| Formula | Symmetry | System | measured | Method | Calculated E_gap [eV] |
|---|---|---|---|---|---|
| strontium tungsten nitride (Sr3W2N6) | I4/mmm, tetragonal | at the lattice parameters of Ca3W2N6 | - | TASK | 0.00 |
| Ti3NbC2N2 | R3m, rhombohedral | - | - | r2SCAN+D3(BJ)+SOC | 0.00 |
| In-Sn compound In3Sn4 | C2/m, monoclinic | at the lattice parameters of Au3Sn4 | - | PBEsol | 0.00 |
| W2VSe4Te2 | P3m1, trigonal | (0001) in-plane biaxial strain of -2% | - | PBEsol+DMFT | 0.00 |
| MnN2Se2 | C2/m, monoclinic | 120° spiral spin structure | - | LDA | 0.00 |
| P3Se4 | R-3m, rhombohedral | - | - | HSE06 | 0.00 |
| Gd6As2P3Te | C2/m, monoclinic | - | - | HSE06 | 0.00 |
| V-Au-Ag compound VAu5Ag2 | I4/mmm, tetragonal | - | - | GAM | 0.00 |
| zinc-blende GaSb | F-43m | -0.8% biaxial strain in the (001) plane | unstrained GaSb (cubic, F-43m): band gap = 0.7 eV (300 K) | HSE06 | 0.66 |
| Cs2La2TeSe3 | P3m1, trigonal | - | - | GW (G0W0 from HSE06) | 2.86 |
| Fe-Ir-Pt-Ni compound Fe3Ir2Pt4Ni3 | P2/m, monoclinic | at the lattice parameters of Fe3Co2Pt4Ni3 | - | r²SCAN | 0.00 |
| vanadium sulfide (VS2) | Fmm2, orthorhombic | - | - | PBEsol+DMFT | 0.00 |
| KYHfTiO6 | F-43m, cubic | pressure: 4 GPa | - | HSE06 | 3.85 |
| orthorhombic LaTaO4 | - | - | - | HSE06 | 4.92 |
| Mg2Cd3ZnO6 | P2/m | - | - | r²SCAN | 0.78 |
| ordered Cd0.5Zn0.5Se | P3m1, trigonal | - | Cd0.5Zn0.5Se (alloy, F-43m): band gap = 2.1 eV (experimental value quoted from Adachi's 2009 compilation) | PBEsol | 0.63 |